W5Ag [Cmmm] by r2SCAN+D3(BJ)+SOC -> volume 16 Å^3/atom
K4Cu4SeS3 [Imm2], biaxially strained by +2.4% in the (010) plane by HSE06 -> volume 23 Å^3/atom
CsHgInI6 [P312] by r2SCAN+D4 -> volume 49 Å^3/atom
rock-salt indium(III) phosphide by PET-OMat-S (machine-learned potential) -> volume 21 Å^3/atom; vs observed: InP (F-43m): volume 25.03 Å³/atom (diffraction)
Zr2InC [R3m] by r²SCAN -> volume 18 Å^3/atom
MgZrCo4 [F-43m] by EAM (force field) -> volume 14 Å^3/atom
Ni2In-type strontium fluoride by PBEsol -> volume 14 Å^3/atom; vs observed: SrF2 (Fm-3m): volume 16.26 Å³/atom (diffraction)
BeCu2SnSeS3 [P1], at 5 GPa by HSE06 -> volume 18 Å^3/atom
germanium (Ge) by PBEsol -> volume 23 Å^3/atom; vs observed: volume 22.63 Å³/atom (diffraction)
GaInAsSb [P3m1] by PBE0+SOC -> volume 29 Å^3/atom
Si5GeP8 [Cc] by PBEsol -> volume 20 Å^3/atom
ZrPtPd2 [P4/mmm] by SCAN -> volume 16 Å^3/atom
Ta4Mo [I4/m] by r²SCAN -> volume 18 Å^3/atom
In4Sb3P [P-43m] by r²SCAN -> volume 33 Å^3/atom
SrCa2O3 [P-3m1], at 6 GPa by MACE-MPA-0+D3(BJ) (machine-learned potential) -> volume 14 Å^3/atom
BaPdGe3 [I4mm], -1% uniaxial strain along [110] by PBEsol -> volume 21 Å^3/atom
chalcopyrite silver gallium diselenide by PBEsol -> volume 24 Å^3/atom; vs observed: volume 24.26 Å³/atom (diffraction)
Ti2BP [P63/mmc] by OFR2 -> volume 13 Å^3/atom
CaMg2AsSb [P3m1] by r²SCAN -> volume 26 Å^3/atom
WAl2 [Cmcm], at 1.5 GPa by r²SCAN -> volume 15 Å^3/atom
BaSrTe2 [P4/mmm], ε_[001] = +1%, uniaxial by PET-OMat-S (machine-learned potential) -> volume 42 Å^3/atom
Ti7Au [P4/mmm] by PET-OMAD-S (machine-learned potential) (remark: doubtful: it relaxed to a cell whose proportions differ from the given one's by over 8%) -> volume 16 Å^3/atom
AuBe [P213] by HSE12 -> volume 13 Å^3/atom; vs observed: volume 12.71 Å³/atom (diffraction)
KNa4CuO2Se [P4/mmm], ε_[001] = +1.5%, uniaxial by r²SCAN -> volume 21 Å^3/atom
LiCaN [P42/mmc] by PBEsol -> volume 15 Å^3/atom
CaVBr5Cl [P1] by r2SCAN+rVV10 -> volume 29 Å^3/atom
Zr2TaC2 [C2/c] by MACE-MPA-0 (machine-learned potential) -> volume 15 Å^3/atom
RhPt2Cd [C2/m] by r²SCAN -> volume 16 Å^3/atom
Pt3O8 [R-3] by PBEsol -> volume 11 Å^3/atom
LaNi5Al2 [I4/mmm] by PBEsol -> volume 13 Å^3/atom
InGa3Al4As8 [R3m] by r²SCAN -> volume 23 Å^3/atom
NbCr2C2 [R-3m] by HSE06 -> volume 10 Å^3/atom